DFT results

| Crystal | Space group | experiment | Functional | Result |
|---|---|---|---|---|
| tetragonal Pb₂IBrF₂ | P4mm | - | HSE | calculated smallest direct band-gap energy Eg,dir 3.00 eV |
| rhombohedral Mg₂FeRuO₆ | R3 | - | r²SCAN+U | maximum atomic magnetic moment μ_max 3.85 μB; magnetisation μ0M 0.23 T; lowest energy among non-FM spin configurations, referenced to FM -183 meV per magnetic atom |
| NaHClF | Ima2 | - | HSE | calculated band-gap energy 6.2 eV |
| monoclinic Cu₇Mn₃O₁₀ | C2/m | - | r²SCAN | formation energy per atom -1.2 eV per atom |
| LiPtIn | Fdd2 | - | r²SCAN | volume per atom 16 A^3/atom |
| orthorhombic Mg₂TeSe | Cmmm | - | HSE06+D3 | formation energy per atom -1.1 eV per atom |
| rhombohedral lanthanum gallate | R-3c | LaGaO3 (Pnma): band gap = 4.4 eV | r²SCANh | calculated band-gap energy 5.5 eV |
| tetragonal Zn₂AlAsN₄ | I-4 | - | r²SCANh | calculated band-gap energy 3.5 eV |